Calculated properties

Within evGW@r2SCAN, platinum(IV) oxide in P63mc is found to have a computed direct band gap of 3.760 eV.
moganite (SiO2) in C2/c (+0.5% biaxial strain in the (010) plane) was studied in BKS (force field) (remark: doubtful), where its mean atomic volume equals 12.2 Å³/atom. Experiment gives unstrained SiO2 (C2/c) a volume of 12.67 Å³/atom (298 K, diffraction).
ordered ReSTe0.75Se0.25 in R3m (+1% (0001) biaxial strain, out-of-plane dimension fixed) was studied in rev-vdW-DF2, where its DOS near EF (about ±0.4 eV) equals 0.113 states/eV per atom, its energy difference ΔE with respect to the unstrained lattice equals 2.634 meV/atom and its average in-plane normal stress (+ tensile, − compressive) equals 1.937 GPa.
MoRu3 in P63/mmc was studied in SevenNet-l3i5 (machine-learned potential), where its mean atomic volume equals 14.4 Å³/atom.
Within r2SCAN meta-GGA, LiHg2AlSe4 in I-4 (+3% isotropic strain within the (110) plane) (remark: doubtful) is found to have a relative permittivity εr (electronic contribution, averaged over directions) of 7.020 and a static refractive index n(0) averaged over directions of 2.650.
Ba2ScTaO6 in P4/mmm was studied in vdW-DF-cx (remark: doubtful: it includes the strain energy of another functional's geometry), where its heat of formation equals -3.54 eV/atom.
YHf2Rh3 in P4/mmm was studied in DFT (PBEsol), where its electron-phonon resistivity at 300 K equals 28.7 μΩ-cm.
HfMo in Cmme was studied in DFT (PBEsol), where its DOS near EF (about ±0.2 eV) equals 1.034 states/eV per atom and its mean Fermi speed equals 3.940 10⁵ m/s.
KYSe2 in R-3m was studied in HSE06 hybrid DFT, where its computed direct band gap equals 3.712 eV.
Ir2SnPb3 in Pn-3m was studied in DFT (PBEsol) (remark: doubtful: the k-mesh, or the interpolation on it, may be too coarse; without LO-TO splitting), where its maximum zone-center phonon frequency (no LO-TO splitting) equals 141 1/cm.
ordered Al0.25Ga0.75Y in P4/mmm was studied in PET-OMat-S (machine-learned potential), where its C44 equals 57.51 GPa, its Poisson's ratio (Hill) equals 0.314, its speed of sound (longitudinal, polycrystalline) equals 4.363 km s⁻¹, its shear sound speed (polycrystalline) equals 2.274 km s⁻¹ and its Debye temperature (elastic) equals 266.4 K.
Zr2SSeTe2 in P3m1 (+0.8% uniaxial strain along [11-20]) was studied in HSE12s+SOC, where its computed bandgap energy equals 0.00 eV.
Within AM05, NbTa2W3 in Amm2 (remark: doubtful: it includes the strain energy of another functional's geometry) is found to have a heat of formation of -0.06 eV/atom.
Cs3Rb2AuSb2 in R-3m was studied in N12 (remark: doubtful), where its relative permittivity εr (electronic contribution, averaged over directions) equals 7.711 and its static refractive index n(0) averaged over directions equals 2.777.
Within HSE12s, MoTa4NbC6 in P3m1 is found to have a DOS near EF (about ±0.4 eV) of 0.308 states/eV per atom.
Within r2SCAN+SOC, PdCdAu2 in F222 is found to have a mean atomic volume of 17.1 Å³/atom.
Within PBEsol+D3, Rb3Ag3Sb2 in R-3m is found to have a computed bandgap energy of 1.32 eV.
LaRuGeN in P4/nmm was studied in DFT (PBEsol), where its electron-phonon resistivity at 300 K equals 45.9 μΩ-cm.
CaPtWO6 in P312 was studied in DFT-LDA, where its mean atomic volume equals 12.5 Å³/atom.
Re2CoSn3 in Cmmm was studied in SevenNet-0 (machine-learned potential), where its GH equals 20.04 GPa, its VRH Young's modulus equals 57.13 GPa, its Poisson's ratio (Hill) equals 0.425, its speed of sound (longitudinal, polycrystalline) equals 3.760 km s⁻¹, its shear sound speed (polycrystalline) equals 1.355 km s⁻¹ and its Debye temperature (elastic) equals 168.9 K.
TaZn2Si in P4/mmm was studied in optB88-vdW, where its DOS near EF (about ±0.2 eV) equals 0.493 states/eV per atom and its mean Fermi speed equals 5.690 10⁵ m/s.
LaGaSeS in Pm was studied in HSE06 hybrid DFT, where its density equals 5.589 g cm⁻³, its average nearest-neighbor distance equals 2.626 Å, its lattice constant a equals 4.168 Å, its b lattice parameter equals 4.218 Å, its c-axis length equals 5.734 Å and its angle between the a and c axes of the conventional cell equals 109.6 degrees.
Within PBEsol+D3(BJ), HInSe2 in R3m (remark: doubtful; without LO-TO splitting) is found to have a maximum zone-center phonon frequency (no LO-TO splitting) of 613 1/cm.
Within mBEEF, Cu4Sn in I4/m (-1.6% isotropic strain within the (001) plane) is found to have a mean atomic volume of 13.2 Å³/atom.
Pb2Fe2OS2F2 in I4/mmm (-2% isotropic strain within the (001) plane) was studied in DFT-LDA, where its DOS near EF (about ±0.2 eV) equals 0.595 states/eV per atom, its spin polarization around the Fermi energy equals -41.99 % and its largest single-site spin moment (m_max) equals 2.980 Bohr magnetons.
LaCu2GaGe in I4mm was studied in HSE06 hybrid DFT, where its lowest optical-branch frequency at the BZ center (negative for an imaginary mode) equals 67.23 1/cm.
ordered Ga0.5Al0.5P0.25Sb0.25As0.5 in Fmm2 was studied in DFT-LDA, where its mean atomic volume equals 23.3 Å³/atom.
Li2BeZnSb2 in P-4m2 was studied in SOGGA, where its mh* (harmonic average over directions) equals 0.148 m_e, its GH equals 31.64 GPa, its VRH Young's modulus equals 79.03 GPa, its C11 equals 99.30 GPa and its C12 equals 23.07 GPa.
CsTl2I3 in P-3m1 was studied in PBEsol0, where its computed direct band gap equals 3.844 eV, its GH equals 5.99 GPa, its VRH Young's modulus equals 15.83 GPa, its C11 equals 22.45 GPa, its C12 equals 8.30 GPa and its C13 equals 13.22 GPa.
Sr2PbO4 in Cmce (on the lattice of Sr2SnO4) was studied in r2SCAN meta-GGA, where its relative permittivity εr (electronic contribution, averaged over directions) equals 4.152 and its static refractive index n(0) averaged over directions equals 2.038.
SrAuIn2Ge in I4mm was studied in DFT-LDA, where its DOS near EF (about ±0.2 eV) equals 0.263 states/eV per atom.
CaGeBr4 in C2/m was studied in rVV10 (remark: without LO-TO splitting), where its maximum zone-center phonon frequency (no LO-TO splitting) equals 223 1/cm.